formula & space group & case & measured & theory & remark & result \\
\hline
CuCd(SeO$_3$)$_2$ & P2$_1$/c, #14 & - & - & r2SCAN0 & - & calculated smallest direct gap 5.39 eV \\
marcasite RuP$_2$ & - & - & - & HSE06 & - & calculated smallest direct gap 1.81 eV \\
NaCl-type LaSb & - & - & formation enthalpy -1.353 eV/atom (300 K, direct-reaction isoperibol calorimetry) & r2SCAN+D3 & - & ΔE$_f$ -1.53 eV/atom \\
EuIrGe$_3$ & I4mm, #107 & - & - & PBE0 & - & V/N 19.8 Å3/atom \\
alpha′-NaV$_2$O$_5$ & - & using the r²SCAN-relaxed structure & - & PBEsol+U & on the structure from r²SCAN, of the electrons alone, at long wavelengths & refraction index 2.89; Δn 2.17 \\
α-Ti$_3$AlC$_2$ & - & - & bulk modulus 165 GPa (sound velocities) & revPBE+D3 & - & bulk modulus 177 GPa \\
Ca12Al14O33 & I-4 & - & - & LDA & the highest of several in any direction & ω$_{LO}$(q → 0) 938 cm^-1 \\
NaLiHSiB3O8 & P21/c & - & - & rVV10 & - & elastic stiffness c33 130 GPa; elastic stiffness c44 34.2 GPa; elastic stiffness c66 29.8 GPa \\